Computed values

Within r2SCAN+rVV10, Ge4 S1 Se3 (space group #166) is found to have a bulk elastic modulus of 33 GPa.
Be1 Ca6 La14 O42 Sn7 (space group #146) was studied in HSE06 hybrid DFT, where its calculated electronic band gap equals 5.63 eV.
AcThO2N (space group P-3m1) was studied in r2SCAN+rVV10, where its average volume per atom equals 17.0 Å^3/atom.
Within r2SCAN+rVV10, Mo1 Nb5 Sb4 Te10 (space group #42) (remark: the magnetic order is undecided) is found to have a largest local moment of 0.69 μ_B, a volume magnetization μ0M of 0.02 T, a magnitude of the spin polarisation P at the Fermi energy of 70 % and an energy of the lowest non-ferromagnetic order relative to the ferromagnetic state of 2 meV per magnetic atom.
Within r2SCAN meta-GGA, a (10-13)-oriented B8 Ba23 Hg1 O24 Sb8 surface (space group #156) (remark: may be polar) is found to have a surface energy γ of 0.65 J m-2.
Bi1 O5 Tc1 (space group #2) was studied in r2SCAN meta-GGA, where its modulus of rigidity equals 13 GPa and its E-modulus equals 31 GPa.
Ge3 Pt2 (space group #62) was studied in r2SCAN meta-GGA, where its average vacancy-set energy equals 1.51 eV.
Within r2SCAN meta-GGA, MgS (space group R3m) is found to have a magnetic moment of 0.00 μB/atom.
S vacancy in Bi2GeS4 (space group R-3m) was studied in a hydrogen-like model (on r2SCAN+rVV10's band mass) (remark: a hydrogen-like estimate), where its HSE06 energy separation between the deepest anion vacancy level and the nearer band edge equals 0.00 eV and its donor level below the CBM (HSE06) equals 0.00 eV.
Within r2SCAN meta-GGA, Ca1 Ge2 Ir3 Ru1 Si4 Y5 (space group #8) is found to have a volumetric mass density of 7.58 g/cc, an energy above the convex hull of competing phases of 47 meV atom⁻¹, an atomization energy per atom of 5.82 eV per atom and a DOS at the Fermi level of 0.31 per eV per atom.
Hg1 Mg3 O16 S4 (space group #115) was studied in a hybrid's calculation of manganese's light (HSE06 ΔSCF on r2SCAN+U's structure, scaled to measurement), where its Eem(Mn²⁺) equals 2.61 eV.
Al6 Mg9 Na8 P16 Si1 (space group #1) was studied in r2SCAN meta-GGA, where its formation energy from the elements equals -0.76 eV per atom.
Within r2SCAN+rVV10, Si4 Sr1 Y3 (space group #59) is found to have an average volume per atom of 22.9 Å^3/atom.
Within r2SCAN+rVV10, O11 Sb8 (space group #156) is found to have an average volume per atom of 18.1 Å^3/atom.
Hg10 Pb1 S8 Se4 Tc1 (space group #1) was studied in r2SCAN+rVV10, where its calculated electronic band gap equals 0.07 eV.
Within r2SCAN meta-GGA, the (20-25) surface of MgRe2N4 (space group P63/mmc) is found to have a surface energy γ of 2.11 J m-2.
Hf1 N2 Ra1 (space group #166) was studied in r2SCAN+rVV10, where its average volume per atom equals 16.2 Å^3/atom.
When BaFeO3 (R3m) is measured, the volume is 13.08 Å³/atom (293 K, diffraction). cubic perovskite BaFeO3 was studied in r2SCAN meta-GGA, where its average volume per atom equals 12.2 Å^3/atom.
Within r2SCAN meta-GGA, Ra1 Se3 Si1 (space group #62) is found to have a calculated electronic band gap of 2.53 eV.
Within r2SCAN meta-GGA, the (0001) surface of Al2Nb6O11 (space group P-3m1) is found to have an ionization energy of 4.03 eV.
Ga4 In1 O15 Sc3 Ti1 Zn1 (space group #5) was studied in r2SCAN meta-GGA, where its ion-clamped dielectric constant (r²SCAN) equals 4.03.
Within r2SCAN meta-GGA, the (0001) surface of Ta3Au2C2 (space group R-3m) is found to have a surface energy γ of 1.12 J m-2.
Within r2SCAN meta-GGA, a (10-1)-oriented Al1 Cd2 Li1 P4 Si1 surface (space group #5) (remark: may be polar) is found to have a surface energy γ of 0.78 J m-2.
Within G0W0@r2SCAN, Ca1 O13 Si3 Y4 (space group #147) is found to have a calculated G₀W₀ quasiparticle band gap of 7.33 eV.
Within the study of adsorption in BEEF-vdW (on RPBE's structures), a (0001)-oriented Rh9 Sr1 Y2 surface (space group #166) is found to have a BEEF-vdW error estimate for E_ads(H) of 0.14 eV, a standard deviation σ_BEEF of the binding energy of adsorbed CH3 of 0.16 eV and a σ_BEEF-vdW(ΔE_ads(H) − ΔE_ads(CH3)) of 0.06 eV.
Within the study of doping limits (r2SCAN, against HSE06's band edges), N4 Ti1 Zn2 Zr1 (space group #7) is found to have an E_CBM − E_pin for n-type doping of 0.64 eV, an EF − EV at the p-type doping limit of 1.69 eV and a lesser of the p-type doping limit above EV and the n-type doping limit below EC of 0.64 eV.
Within DFT (PBEsol), a (001)-oriented Ba2 Sb1 surface (space group #139) is found to have a WF of 1.73 eV.
In the lab, YOF (R-3m) shows a band gap of 7.2 eV (powder). In the lab, YOF (rhombohedral, R-3m) shows a density of 5.23 g/cm³ (powder, X-ray density, X-ray diffraction). Within PBE0, YOF (yttrium oxide fluoride) (space group #62) is found to have a calculated smallest direct band-gap energy Eg,dir of 7.89 eV, a calculated electronic band gap Eg with SOC included of 7.85 eV, a volumetric mass density of 5.56 g/cc and an energy above the convex hull of competing phases of 68 meV atom⁻¹.
Within r2SCAN+rVV10, Ag16 Cd7 Se24 Si8 Tc1 Te8 (space group #8) is found to have a largest local moment of 3.26 μ_B, a volume magnetization μ0M of 0.00 T and an energy of the lowest non-ferromagnetic order relative to the ferromagnetic state of -2 meV per magnetic atom.
Cd1 In2 S6 Zr1 (space group #141) was studied in r2SCAN+rVV10, where its average volume per atom equals 23.7 Å^3/atom.
Within HSE06 hybrid DFT, HfZrO4 (hafnium zirconate) (space group #119) is found to have a calculated smallest direct band-gap energy Eg,dir of 5.94 eV and a calculated electronic band gap Eg with SOC included of 5.69 eV.
Within DFT (PBEsol), CsSc18C9 (space group P-31m) is found to have a volumetric mass density of 2.87 g/cc, an energy above the convex hull of competing phases of 80 meV atom⁻¹ and a DOS at the Fermi level of 0.93 per eV per atom.